Calculated properties

- LuO3Y (space group P2/m, no. 10): r²SCAN+D3(BJ) CBM effective mass 0.54 m0
- Ge2S8SiSn (space group P-4, no. 81): optB88-vdW computed bandgap 2.10 eV
- Al3Co2Si (space group Pn-3m, no. 224): GGA-PBEsol formation energy from the elements -0.37 eV per atom
- nickel monophosphide (space group Cmcm, no. 63), with the lattice vectors of MoP: GGA-PBEsol (remark: without LO-TO splitting) highest optical phonon frequency at Γ 213 cm-1
- H2I4KRb (space group I222, no. 23): HSE lowest zone-center optical phonon frequency (negative if imaginary) 22.78 cm-1
- I4Na3Tl (space group Cmmm, no. 65): GGA-PBEsol average ε∞ 4.096, direction-averaged n(0) 2.024
- AlBa2SiZn2 (space group P-6m2, no. 187): PET-MAD-S 1.6 (machine-learned potential) lowest zone-center optical phonon frequency (negative if imaginary) 64.31 cm-1
- LaPdAgGa2 (space group I-4m2): SevenNet-l3i5 (machine-learned potential) atomic volume 20.7 A^3/atom
- Ba2FN (space group R-3m, no. 166), (0001) plane strained biaxially by +2.4%: r²SCAN+D4 computed bandgap 1.14 eV
- Li3AgSi2O6 (space group P21): r²SCAN mean bond length between the Si site and its 4 nearest neighbours 1.635 Å
- Mg2Cd4SeTe5 (space group P3m1): GGA-PBEsol atomic volume 32.8 A^3/atom
- C49 hafnium disilicide (space group Cmcm, no. 63), (010) plane strained biaxially by +1%: PET-OMat-S (machine-learned potential) strain energy Es 2.512 meV/atom, average of the two in-plane principal stresses (tension taken as positive) 2.450 GPa
- I4MnRb2 (space group I4/mmm, no. 139): rMS-RPBEl net spin moment 0.00 Bohr magnetons per atom
- Sc2InAlN4 (space group Cmmm): GGA-PBEsol (remark: doubtful) average ε∞ 9.694, lattice thermal conductivity at 300 K, averaged over x, y and z 9.956 W/(m K), mean κ_lat of the monoisotopic crystal at T = 300 K 9.960 W/(m K), direction-averaged n(0) 3.114
- AlAu2Ca (space group P6_3/mmc, no. 194): SOGGA density of states N(E) averaged over approximately EF ± 0.2 eV 0.372 states/eV per atom
- As2In5P2Sb (space group Cm, no. 8), uniaxial strain ∥ [100]: +0.8%: r²SCAN+D3(BJ)-ATM atomic volume 28.3 A^3/atom
- Hf3S2Se2Te2 (space group P3m1), -1.5% biaxial strain in the (0001) plane: HSE06+D3(BJ) atomic volume 23.8 A^3/atom
- C2HfN2Ti3 (space group P4/mmm, no. 123): GFN1-xTB (tight binding) bulk modulus 225 GPa
- Al4CuPd2 (space group Cmmm, no. 65): GGA-PBEsol density of states N(E) averaged over approximately EF ± 0.2 eV 0.271 states/eV per atom, arithmetic mean of the Voigt and Reuss shear moduli 65.42 GPa, polycrystalline Young's modulus (Hill) 169.5 GPa, isotropic Poisson ratio (VRH) 0.295, longitudinal acoustic velocity (polycrystalline average) 6.077 km s⁻¹, transverse acoustic velocity vT in polycrystalline form 3.274 km s⁻¹
- NbTa2W3 (space group Cmm2, no. 35): GGA-PBEsol lowest zone-center optical phonon frequency (negative if imaginary) 57.02 cm-1, electron-phonon mass enhancement parameter λ 0.512, mean free path of electrons at 300 K 8.308 nm
- OSr2Te (space group P4/nmm, no. 129): r²SCAN crystal density 4.858 g/cm³, mean nearest-neighbor separation 2.656 Å, a 4.783 Å, cell parameter along the c axis 9.528 Å, d_avg (Sr site to first-shell neighbours) 2.485 Å
- GeSi5TaTi2 (space group C2, no. 5): optB88-vdW density of states N(E) averaged over approximately EF ± 0.2 eV 0.317 states/eV per atom
- AgBS2 (space group I-42d, no. 122), (001) plane strained biaxially by -3%: HSE computed bandgap 3.01 eV
- ruthenium monoaluminide (space group Pm, no. 6): r²SCAN+SOC atomic volume 13.7 A^3/atom; vs experimental value: RuAl (Pm-3m): volume = 13.39 Å³/atom (diffraction)